Calculated properties

Formula & Space group & System & Method & Remark & Result & experiment \\
\hline
tetragonal Ba2 Hf1 O6 Zr1 & P4/mmm, #123 & substitutional Ca on the Ba site, 1 out of 6 & DFT-r2SCAN & - & a 4.174 Å; unit-cell parameter c 8.339 Å; relative change in mean atomic volume -0.891 % & - \\
cubic Cl6 Cs1 K1 Te1 & F$\bar{4}$3m, #216 & - & DFT-PBE & - & mass density 2.840 g/cm³; average distance from each atom to its closest neighbor 2.839 Å; a 10.62 Å; mean interatomic distance between cesium and its 12 nearest neighbouring atoms 3.756 Å; mean interatomic distance between potassium and its 12 nearest neighbouring atoms 3.756 Å & - \\
orthorhombic Cu3 Ni2 & Immm, #71 & - & EAM (force field) & without LO-TO splitting & highest Γ-point phonon frequency 258 cm⁻¹ & - \\
monoclinic Mo1 S2 Se2 W1 & Pm, #6 & substitutional P on the S site (site 2 of 4), doped with 25% phosphorus & r2SCAN+D3(BJ) & - & computed widest band gap in the vicinity of the Fermi level 0.265 eV; computed occupied-unoccupied gap 0.000 eV & Mo1 S2 Se2 W1 (alloy, P63/mmc): optical gap 1.74 eV (nanostructure, UV-Vis absorbance) \\
cubic Mo1 Ru1 V2(110) slab & Fm$\bar{3}$m, #225 & film thickness 8.5 Å & DFT-PBEsol & - & density of states within about 0.2 eV of the Fermi energy 0.839 states/eV per atom & - \\
tetragonal Hf1 O8 Ti1 Zr2 & I$\bar{4}$2m, #121 & neutral Ti on the Zr site, supercell of 48 atoms & DFT-r2SCAN & - & mean radial shift ⟨Δr⟩ of the defect's first neighbours (negative if inward) -0.169 Å; maximum displacement of a host atom from its unrelaxed position 0.173 Å & - \\
boron nitride (BN) & - & ultrathin sheet & DFT-PBE & - & IP 5.82 eV & - \\
trigonal Al1 As3 In2 & P3m1, #156 & - & DFT-PBE & doubtful: it includes the strain energy of another functional's geometry & ΔE$_f$ -0.29 eV atom⁻¹ & - \\
trigonal Ga2 Se1 Te1 & P3m1, #156 & ultrathin sheet, 2-layer slab & HSE06@PBE & - & IP 5.29 eV & - \\
lithium (Li) & - & thin (110)-oriented layer, ~10 Å thick, outermost Li replaced by Ag & DFT-r2SCAN & - & density of states within about 0.2 eV of the Fermi energy 0.314 states/eV per atom & - \\
orthorhombic Mo1 Pt2 Si3 & Pmc2$_1$, #26 & substitutional Ge on the Si site (next to 2 Mo, 4 Pt and 2 Si), 1 out of 12 & DFT-PBEsol & - & density of states within about 0.4 eV of the Fermi energy 0.221 states/eV per atom & - \\
LaPtGe & I41md & (110) surface, 6.1 Å film & DFT-PBEsol & - & computed E$_{gap}$ 0.00 eV & bulk LaPtGe (tI12 (LaPtSi type), I41md): band gap 0 eV (a metal, no gap) \\
monoclinic Pt1 S2 Se2 Sn1 & P2/m, #10 & ultrathin sheet, 2-layer slab & HSE06@PBE & - & conduction band minimum below the vacuum level 4.55 eV & - \\
orthorhombic Fe1 Ni1 Pt2(110) slab & Pmmm, #47 & film thickness 6.5 Å & DFT-PBEsol & - & surface energy per unit area 2.03 J m⁻² & - \\
monoclinic C1 K6 Te1 & C2/m, #12 & - & RPBE & doubtful: it relaxed to a cell whose proportions differ from the given one's by over 8% & volume 46.8 Å³/atom & - \\
Ir1 O4 Ti1 & - & thin (100)-oriented layer, approximately 10 Å in thickness, {110}-oriented in the parent tetragonal frame, selenium in place of the outermost oxygen & DFT-PBEsol & - & average distance from each atom to its closest neighbor 2.016 Å; height difference Δz between the highest and lowest atoms 10.48 Å; nearest-neighbour distance from a substitution site to the rest of the slab 2.592 Å & - \\
cubic thorium dodecaboride (ThB$_{12}$) & Fm$\bar{3}$m, #225 & (001)-oriented surface, film thickness 7.6 Å & rVV10 & - & work function 5.08 eV & - \\
FeAs2 & Pnnm & - & DFT-r2SCAN & - & volume 15.0 Å³/atom & volume 15.24 Å³/atom (diffraction) \\
monoclinic As5 In6 Sb1 & Cm, #8 & - & PET-OMAD-S (machine-learned potential) & - & ΔE$_f$ -0.17 eV atom⁻¹ & - \\
C15b Laves phase CaMgNi$_4$ & - & substitutional Cu on the Ni site, 1 out of 16 & SevenNet-0 (machine-learned potential) & - & substitution energy E$_{sub}$ 0.07 eV & - \\
diamond cubic silicon(110) slab & - & hydrogen-terminated film, 7.7 Å thick & DFT-PBEsol & - & IP 4.73 eV & - \\
tetragonal Ba4 K1 O1 Sb3 & I4/mcm, #140 & neutral native Ba interstitial, supercell of 36 atoms & DFT-r2SCAN & - & maximum displacement of a host atom from its unrelaxed position 1.587 Å & - \\
ilmenite-type zinc metastannate & R$\bar{3}$, #148 & - & PBE+D3(BJ) & - & computed direct band gap 1.469 eV & optical gap 3.7 eV (at an unstated temperature, by optical absorption) \\
rhombohedral Hg2 I1 P1 & R3m, #160 & ultrathin sheet, 3-layer slab & vdW-DF-cx & doubtful & work function 3.45 eV & - \\
IrCu & R-3m & (11-20) surface, 5.3 Å film & DFT-PBEsol & - & work function 5.08 eV & - \\
zirconium diselenide (ZrSe$_2$) & - & ultrathin sheet & GLLB-SC & - & electron effective mass m* 0.41 m₀ & - \\
1T-titanium disulfide & - & neutral native Ti interstitial, 27-atom simulation cell, +3% equibiaxial strain parallel to (0001) & DFT (LDA) & - & density of states within about 0.4 eV of the Fermi energy 0.487 states/eV per atom & - \\
β-LiAsSe$_2$(010) slab & - & film thickness 8.1 Å & DFT-PBEsol & - & surface energy per unit area 0.24 J m⁻² & - \\
Heusler TiRu2Al & Fm-3m & (110) surface, 8.5 Å film & DFT-PBE & - & density of states within about 0.2 eV of the Fermi energy 0.687 states/eV per atom & - \\
trigonal Hg2 Mg1 S2 Se1(11$\bar{2}$0) slab & P3m1, #156 & film thickness 6.3 Å & DFT-PBEsol & - & average distance from each atom to its closest neighbor 2.476 Å; film thickness measured between the outermost atomic centers 4.814 Å; min. internuclear distance 2.384 Å & - \\
TiPtSi2 & Pmn21 & - & SevenNet-l3i5 (machine-learned potential) & - & bulk modulus K 152 GPa & - \\
cubic calcium hydride fluoride (CaHF) & F$\bar{4}$3m, #216 & substitutional Y on the Ca site, 1 out of 8 & DFT (LDA) & doubtful: it includes the strain energy of another functional's geometry & substitution energy E$_{sub}$ 1.13 eV & - \\